Compound	Space group	System	Theory	Remark	Cell volume per atom [Å^3/atom]	measured
orthorhombic Cd2Zn3S2Se3	Imm2	(001) biaxial strain, ε = +0.5%	Stillinger-Weber (force field)	-	23.5	-
antiperovskite Ca3SnO	Pm-3m	[111] axis strained uniaxially by -4.5%	r2SCAN+SOC	-	21.8	unstrained Ca3SnO (Pm-3m): volume = 22.59 Å³/atom (diffraction)
tetragonal SiO2	I4_1/amd	-	rigid-ion Morse (force field)	doubtful: it relaxed to a cell whose proportions differ from the given one's by over 8%	9.0	SiO2 (P3221): volume = 12.55 Å³/atom (diffraction)
TiMn2	I4/mmm	-	hybrid DFT (HSE06)	-	12.1	TiMn2 (P63/mmc): volume = 13.38 Å³/atom (diffraction)
orthorhombic P	Amm2	(001) biaxial strain, ε = -2%	rev-vdW-DF2	-	20.4	unstrained P (Cmce): volume = 19.03 Å³/atom (293 K, diffraction)
tetragonal ordered Mg0.2Cd0.8Se	I-4m2	-	DFT (r2SCAN)	-	28.3	-
ZrSi2-type HfSi2	-	-	OFR2	-	16.0	volume = 16.23 Å³/atom (diffraction)
tetragonal ZrNiCuSi2	I-4m2	[100] axis strained uniaxially by +1.2%	SOGGA	-	13.7	-
H4NF	P63mc	at 3 GPa	DFT-PBEsol	-	9.2	H4NF (P63mc) at ambient pressure: volume = 10.17 Å³/atom (diffraction)
NbAu2	I4/mmm	-	MACE-MPA-0 (machine-learned potential)	-	17.7	NbAu2 (P6/mmm): volume = 16.69 Å³/atom (diffraction)
cubic Ni7Ag	Fm-3m	-	EAM (force field)	-	11.8	-
orthorhombic Hg3ZnSe2Te2	Amm2	-	Stillinger-Weber (force field)	-	29.4	-
half-Heusler TiIrSb	F-43m	-	DFT-PBEsol	-	19.0	-
MoPt	P4/nmm	-	DFT (r2SCAN)	-	15.4	-
hexagonal Rb2NaP	P6_3/mmc	-	DFT (LDA)	-	30.9	-
Rb6OTe2	P-3m1	-	DFT-PBEsol	-	36.1	-